Computed values

| crystal | space group | observed | theory | remark | result |
|---|---|---|---|---|---|
| tetragonal Al6P3As2Sb | P-4m2, no. 115 | - | r²SCAN | - | volume 22.6 Å3/atom |
| tetragonal CeScSi | I4/mmm, no. 139 | CeScSi (P-1): ordered moment = 1.51 μB (for Ce, 1.5 K, neutron powder diffraction) | r²SCAN | doubtful: the cell isn't fully relaxed | electronic density of states near the Fermi level (within about 0.2 eV) 1.393 states/eV per atom; degree of spin polarisation around E_F 80.20 %; largest local spin magnetic moment μ_spin 1.153 μB |